When WFeIrRh intermetallic (space group No. 119) is calculated with DFT (PBEsol) (remark: without LO-TO splitting), the highest zone-center phonon is 236 cm⁻¹.

When Cu₂GeS₃ (space group No. 36) is calculated with DFT (r2SCAN) (remark: without LO-TO splitting), the highest zone-center phonon is 404 cm⁻¹.

When CdLa3O (space group Pm-3m) (+2% uniaxial strain along [110]) is calculated with optB88-vdW (remark: without LO-TO splitting), the highest zone-center phonon is 356 cm⁻¹.

When rock-salt CaO (+3% [110] uniaxial strain) is calculated with DFT (PBEsol) (remark: without LO-TO splitting), the highest zone-center phonon is 293 cm⁻¹. Experimentally, unstrained CaO (Fm-3m) has a highest zone-centre phonon of 295 cm⁻¹ (infrared dielectric response).

When La2AlInO6 (space group P21/c) is calculated with DFT (r2SCAN) (remark: without LO-TO splitting), the highest zone-center phonon is 685 cm⁻¹.

We ran DFT (r2SCAN) on FeSi-type AlPt (strained +0.75% in shear between [110] and [001]) (remark: without LO-TO splitting) and found that its highest zone-center phonon is 342 cm⁻¹.

We ran DFT (r2SCAN) on the barium aluminum niobium oxide Ba₂AlNbO₆ (space group No. 225) (+3% [111] uniaxial strain, lateral dimensions fixed) (remark: without LO-TO splitting) and found that its highest zone-center phonon is 730 cm⁻¹.

When In2CuO4 (space group P4/ncc) (on the lattice of Bi2CuO4) is calculated with DFT (r2SCAN) (remark: without LO-TO splitting), the highest zone-center phonon is 543 cm⁻¹.

We ran DFT (r2SCAN) on CsCl-type RhZn (remark: without LO-TO splitting) and found that its highest zone-center phonon is 228 cm⁻¹.

When Cd₂Cs₂SSe₂ (space group No. 12) ((100) plane strained biaxially by +2%, remaining dimensions unchanged) is calculated with DFT (r2SCAN) (remark: without LO-TO splitting), the highest zone-center phonon is 325 cm⁻¹.

We ran hybrid DFT (HSE06) on LaAg₂Al₂ intermetallic (space group No. 139) (remark: without LO-TO splitting) and found that its highest zone-center phonon is 339 cm⁻¹.

When the strontium platinum silver nitride Sr₂PtAgN (space group No. 123) is calculated with HSE03 (remark: without LO-TO splitting), the highest zone-center phonon is 749 cm⁻¹.

When the silver copper antimonide AgCuSb (space group No. 216) is calculated with DFT (PBEsol) (remark: without LO-TO splitting), the highest zone-center phonon is 173 cm⁻¹.

We ran DFT (r2SCAN) on Ag₂CdGeS₂Se₂ (space group No. 42) (remark: without LO-TO splitting) and found that its highest zone-center phonon is 349 cm⁻¹.

We ran hybrid DFT (HSE06) on the rubidium actinium telluride RbAcTe₂ (space group No. 194) (remark: without LO-TO splitting) and found that its highest zone-center phonon is 136 cm⁻¹.

We ran PET-OMAD-S (machine-learned potential) on Zr2S (space group P63/mmc) (-1.5% uniaxial strain along [0001]) (remark: without LO-TO splitting) and found that its highest zone-center phonon is 327 cm⁻¹.